Calculated properties

Q: What does r2SCAN give for Cu2ZrSe2S in C2/m?
A: The bandgap (r2SCAN, SOC not included) is 0.59 eV.

Task: estimate the r2SCAN result for Tl$_{3}$ZnCl$_{5}$ in I4/mcm, No. 140.
Answer: bandgap (r2SCAN, SOC not included) 3.59 eV

Q: What does r2SCAN give for C12H9NO4 in P-1?
A: The bandgap (r2SCAN, SOC not included) is 2.97 eV.

Task: estimate the r2SCAN result for Rb$_{2}$Y$_{4}$Cu$_{4}$S$_{9}$ in C2/m, No. 12.
Answer: bandgap (r2SCAN, SOC not included) 1.10 eV

In experiments on AgSCN (C2/c), the band gap is 3.4 eV (powder, nanostructure, diffuse reflectance).
Task: estimate the r2SCAN result for orthorhombic AgSCN in Pnnm.
Answer: bandgap (r2SCAN, SOC not included) 2.74 eV

In experiments on Mg3V2O8 (Cmce), the optical gap is 3.85 eV (fundamental absorption boundary, optical absorption).
Task: estimate the r2SCAN result for Mg$_{3}$V$_{2}$O$_{8}$ in Cmce, No. 64.
Answer: bandgap (r2SCAN, SOC not included) 3.72 eV

Q: What does r2SCAN give for C$_{2}$H$_{8}$BiGeNS$_{4}$ in P2$_{1}$, No. 4?
A: The bandgap (r2SCAN, SOC not included) is 2.37 eV.

Q: What does r2SCAN give for Na$_{3}$Rh$_{3}$GeO$_{8}$ in R-3m, No. 166?
A: The bandgap (r2SCAN, SOC not included) is 1.68 eV.

Task: estimate the r2SCAN result for Cs$_{2}$CaZnAs$_{2}$ in Ibam, No. 72.
Answer: bandgap (r2SCAN, SOC not included) 1.26 eV

Q: What does r2SCAN give for Nb2Ir2GaBi in I-42d?
A: The bandgap (r2SCAN, SOC not included) is 0.68 eV.

Task: estimate the r2SCAN result for C$_{10}$H$_{14}$O$_{2}$ in P2$_{1}$, No. 4.
Answer: bandgap (r2SCAN, SOC not included) 4.08 eV

In experiments on RuSi (P213), the band gap is 0.31 eV (activated resistivity).
Task: estimate the r2SCAN result for B20 RuSi.
Answer: bandgap (r2SCAN, SOC not included) 0.30 eV

Q: What does r2SCAN give for vaterite-type YBO$_{3}$ in C2/c, No. 15?
A: The bandgap (r2SCAN, SOC not included) is 5.98 eV.

Task: estimate the r2SCAN result for C2H6N2O in P21/c.
Answer: bandgap (r2SCAN, SOC not included) 5.64 eV

Task: estimate the r2SCAN result for C$_{12}$H$_{18}$N$_{2}$O$_{2}$ in C2/c, No. 15.
Answer: bandgap (r2SCAN, SOC not included) 3.39 eV

Task: estimate the r2SCAN result for BaSr$_{2}$CdO$_{4}$ in Cmcm, No. 63.
Answer: bandgap (r2SCAN, SOC not included) 2.69 eV

Q: What does r2SCAN give for Tl$_{2}$InBr$_{5}$ in I4mm, No. 107?
A: The bandgap (r2SCAN, SOC not included) is 2.94 eV.

Q: What does r2SCAN give for SrC2 in C2/m?
A: The bandgap (r2SCAN, SOC not included) is 2.78 eV.

Q: What does r2SCAN give for Mg$_{3}$CrN$_{4}$ in Pmn2$_{1}$, No. 31?
A: The bandgap (r2SCAN, SOC not included) is 2.03 eV.

Task: estimate the r2SCAN result for ordered TlOBr$_{0.5}$Cl$_{0.5}$ in Pmm2, No. 25.
Answer: bandgap (r2SCAN, SOC not included) 1.06 eV

Q: What does r2SCAN give for BaGe7N10 in Pc?
A: The bandgap (r2SCAN, SOC not included) is 2.88 eV.

Task: estimate the r2SCAN result for YAg$_{2}$BiSe$_{4}$ in P2/m, No. 10.
Answer: bandgap (r2SCAN, SOC not included) 0.66 eV

Q: What does r2SCAN give for PbTiO3 in P21/m?
A: The bandgap (r2SCAN, SOC not included) is 3.39 eV.

Task: estimate the r2SCAN result for Sr$_{2}$MgSe$_{3}$ in Pnma, No. 62.
Answer: bandgap (r2SCAN, SOC not included) 2.69 eV

Task: estimate the r2SCAN result for TlSnIF$_{2}$ in P2$_{1}$/m, No. 11.
Answer: bandgap (r2SCAN, SOC not included) 2.65 eV

Q: What does r2SCAN give for CaBi2Ta2O9 in Cmc21?
A: The bandgap (r2SCAN, SOC not included) is 3.45 eV.

Q: What does r2SCAN give for K$_{3}$AlP$_{2}$ in P-1, No. 2?
A: The bandgap (r2SCAN, SOC not included) is 1.09 eV.

Task: estimate the r2SCAN result for Y$_{3}$VO$_{7}$ in C222$_{1}$, No. 20.
Answer: bandgap (r2SCAN, SOC not included) 1.84 eV

Task: estimate the r2SCAN result for Lu$_{2}$GeO$_{5}$ in C2/c, No. 15.
Answer: bandgap (r2SCAN, SOC not included) 4.32 eV

Q: What does r2SCAN give for C10H22 in P-1?
A: The bandgap (r2SCAN, SOC not included) is 7.16 eV.

Task: estimate the r2SCAN result for LiSrRhH$_{6}$ in F-43m, No. 216.
Answer: bandgap (r2SCAN, SOC not included) 3.51 eV

Q: What does r2SCAN give for CsYZnTe$_{3}$ in Cmcm, No. 63?
A: The bandgap (r2SCAN, SOC not included) is 1.76 eV.